DFT results

rock-salt ZrN (Fm-3m), neutral Zr vacancy, 32-atom cell, N-rich
functional: DFT-PBEsol
remark: doubtful
formation energy: -0.31 eV

NaLiGa2Te4 (I-4)
functional: DFT-PBE
ΔE$_{f}$: -0.60 eV per atom

berndtite (tin disulfide) (P$\bar{3}$m1), isolated sheet, 4 layers
functional: HSE06@PBE
CBM depth below vacuum: 5.01 eV
expt.: SnS2 (P-3m1): electron affinity 4.16 eV (single crystal, 300 K, slight surface contamination, possible band bending, XPS and IPES)

Hf$_{5}$ZrN$_{6}$ (C2/m), (100) facet, 6.8 Å film
functional: DFT-PBEsol
specific surface energy: 1.69 J m-2

ordered W$_{0.5}$Mo$_{0.5}$Ge$_{0.5}$Si$_{1.5}$ (P4mm), point defect $\mathrm{W_{Si}}^{0}$ (next to 4 Ge, 4 Mo, 1 Si and 1 W), 24-atom cell
functional: DFT-PBE
electronic density of states near the Fermi level (within about 0.4 eV): 0.313 states/eV per atom

vanadium diselenide (P$\bar{3}$m1), point defect $\mathrm{Sb_{Se}}$, under +1.5% of biaxial strain in the (0001) plane, 1 in 16
functional: DFT (LDA)
remark: doubtful: it includes the strain energy of another functional's geometry
ΔE$_{sub}$: 1.22 eV

body-centered cubic potassium, (110) facet, 14.9 Å film
functional: WC
electronic density of states near the Fermi level (within about 0.2 eV): 0.898 states/eV per atom

PdNi$_{5}$ (P2/m), (001) facet, 12.2 Å film
functional: DFT-PBEsol
net magnetization: 0.62 μ_B/atom

NiAl$_{5}$ (Cmmm), (100) facet, 5.9 Å film
functional: DFT-PBE
nearest-neighbor distance averaged over all atoms: 2.657 Å
film thickness t from the outermost nuclear positions: 4.198 Å
smallest interatomic separation: 2.472 Å

CsK3S6 (Cm)
functional: mBJ
calculated bandgap energy: 2.44 eV

3R-molybdenum diselenide, isolated sheet, 2 layers
functional: r²SCAN+D3(BJ)
calculated smallest direct gap: 1.516 eV
expt.: bulk MoSe2 (P63/mmc): smallest direct gap 1.54 eV (spectroscopic ellipsometry)

RhPt (P4/mmm), neutral B interstitial, 32-atom cell
functional: DFT-PBE
largest displacement of a host atom: 0.120 Å

TiPdSi$_{2}$ (P2$_{1}$/m), (010) facet, 7.0 Å film
functional: vdW-DF-cx
electronic density of states near the Fermi level (within about 0.2 eV): 0.575 states/eV per atom

beta-Nb2C (P-31m)
functional: PET-MAD-S 1.6 (machine-learned potential)
ΔE$_{f}$: -0.60 eV per atom
expt.: Nb2C (β): formation enthalpy -195 kJ/mol (298.15 K)

ordered Si$_{0.5}$Ge$_{0.5}$ (P3m1), point defect $\mathrm{Si_{i}}^{0}$, 36-atom cell, Si-rich
functional: DFT (LDA)
remark: doubtful: it includes the strain energy of another functional's geometry
formation energy: 2.64 eV

indium nitride, (11$\bar{2}$0)-oriented film, about 7 Å thick
functional: DFT-PBE
CBM depth below vacuum: 4.81 eV

Co$_{3}$Ni (P4/mmm)
functional: vdW-DF-cx
net magnetization: 1.36 μ_B/atom

Ni$_{6}$CdHg$_{2}$Pb$_{3}$ (P$\bar{6}$m2)
functional: PET-OMat-S (machine-learned potential)
B$_{0}$: 91 GPa

ZrSiC$_{2}$ (P6$_{3}$mc)
functional: DFT-PBEsol
remark: without LO-TO splitting
highest-frequency Γ mode without LO–TO splitting: 799 cm⁻¹

half-Heusler ScPdSb, (110) facet, 8.9 Å film
functional: WC
ionization potential: 3.69 eV

MoCo$_{2}$B$_{4}$ (Immm), (100) facet, 4.5 Å film
functional: SevenNet-0 (machine-learned potential)
specific surface energy: 2.58 J m-2

GaAlPSb (R3m)
functional: PET-OMat-S (machine-learned potential)
remark: without LO-TO splitting
highest-frequency Γ mode without LO–TO splitting: 408 cm⁻¹

Ga3Al3As5Sb (P3m1)
functional: DFT-r2SCAN
a-axis length: 4.068 Å
c lattice constant: 19.92 Å

ordered GeSn$_{1.5}$Si$_{0.5}$N$_{4}$ (Pm)
functional: DFT-PBEsol
average electron effective mass: 0.21 m₀